DFT results

Crystal, Space group, Case, Functional, Result, experiment
NbTl₃P₂Cl₂, Fmm2, -, HSE06@PBE, calculated smallest direct gap 1.787 eV, -
C₂H₄N₄, P2₁/c, -, HSEsol, calculated smallest direct gap 6.079 eV; hole mass (harmonic mean over directions) 4.660 m_e, -
Ba3As2S8, P-3m1, +0.75% biaxial strain in the (0001) plane, hybrid DFT (HSE06), calculated smallest direct gap 2.358 eV; hole mass (harmonic mean over directions) 0.798 m_e; median energy of the optical transitions 7.343 eV, -
CrSrF₄, I4/mcm, antiferromagnetic order between adjacent (101) planes, DFT (PBEsol), calculated smallest direct gap 1.943 eV, -
cubic PbZrO3, Pm-3m, -, hybrid DFT (HSE06), calculated smallest direct gap 3.412 eV, -
InCd₂LiSe₄, I4̄2m, biaxially strained by +1.5% in the (001) plane, PBE0, calculated smallest direct gap 2.643 eV, -
Sc₂C₃N₆, R3̄c, at 2.5 GPa, M06-HF, calculated smallest direct gap 10.79 eV, -
BiGaCl6, R-3, -, hybrid DFT (HSE06), calculated smallest direct gap 3.792 eV; shear modulus (Hill average) 17.27 GPa; Young's modulus (Hill average) 41.77 GPa; elastic constant C11 42.18 GPa; elastic constant C12 4.57 GPa; elastic constant C13 19.06 GPa, -
MgGeN₂ (magnesium germanium nitride), R3̄m, "under uniaxial strain of +1% in the [11̄00] direction, other dimensions fixed", DD-r2SCANH, calculated smallest direct gap 4.818 eV, "MgGeN2 (Pna21): band gap = 4.28 eV (film, optical transmittance)"
tetragonal TlS, I4/mcm, -, hybrid DFT (HSE06), calculated smallest direct gap 1.603 eV, "TlS (TlS II, α-NaFeO2 type, R-3m): optical gap = 1.0 eV (298 K, high-pressure phase retained at ambient pressure, uncertainty 0.1 eV, optical absorption)"
MoSr₃O₆, C2/m, "ε_[010] = -2.25%, uniaxial", TPSS, calculated smallest direct gap 2.639 eV, -
C₇H₅NO₅, P1̄, biaxially strained by +1.5% in the (001) plane, HSE06+D3, calculated smallest direct gap 3.658 eV, -
Be₂STe, Pmc2₁, -, r2SCAN-L, calculated smallest direct gap 2.500 eV, -
ZnSn₂O₃, P2₁/m, -, r2SCAN0, calculated smallest direct gap 2.119 eV, -
AlGa₇Te₂Se₆, P3m1, "ε_[11̄00] = +2%, uniaxial", MN12-SX, calculated smallest direct gap 1.482 eV, -
SrSnN2O8, C2/m, -, hybrid DFT (HSE06), calculated smallest direct gap 4.796 eV, -
cubic CsPbBr3, Pm-3m, -, HSE06@PBE, calculated smallest direct gap 2.142 eV, -
TiSnO₃, Amm2, fixed GeTiO₃ cell, DFT-LDA, calculated smallest direct gap 1.889 eV, -
S, C2/c, at 6 GPa, HSE06+D3, calculated smallest direct gap 2.996 eV; hole mass (harmonic mean over directions) 1.284 m_e, -
Al₃InAsSb₃, Pmm2, -, DSH, calculated smallest direct gap 1.176 eV, -
NaP₃O₈, C2/m, "ε_[001] = -3%, uniaxial", DSH, calculated smallest direct gap 9.550 eV, -
HSF, P2₁2₁2₁, -, HSE06+D3, calculated smallest direct gap 3.695 eV, -
SnMg₃Se₂Te₂, R3m, biaxially strained by -1.2% in the (112̄0) plane, hybrid DFT (HSE06), calculated smallest direct gap 1.679 eV, -
CCl₂F₃I, Cmce, "ε_[001] = +2.4%, uniaxial", r2SCAN+D3(BJ)-ATM, calculated smallest direct gap 2.430 eV, -
NaCsBr₂, P4/nmm, biaxially strained by +0.75% in the (001) plane, rev-vdW-DF2, calculated smallest direct gap 3.875 eV, -
Ag2CaBr4, C2/m, -, hybrid DFT (HSE06), calculated smallest direct gap 3.318 eV, -
LiInGeS4, I-4, -, hybrid DFT (HSE06), calculated smallest direct gap 3.758 eV, -
Sc₂S₂Te, Immm, biaxially strained by +1.5% in the (001) plane, DFT (PBEsol), calculated smallest direct gap 1.130 eV, -
LuI₃ (lutetium iodide), P6₃/m, -, HSEsol, calculated smallest direct gap 3.178 eV, LuI3 (R-3): band gap = 4.2 eV
C₄H₅N₃S, P1̄, -, HSE03+SOC, calculated smallest direct gap 4.705 eV, -
La2Zr2S7, Fd-3m, -, CAM-B3LYP, calculated smallest direct gap 5.048 eV, -
C₁₆H₄F₆P₂Se₂, P1̄, -, HSE12, calculated smallest direct gap 2.483 eV; hole mass (harmonic mean over directions) 2.327 m_e, -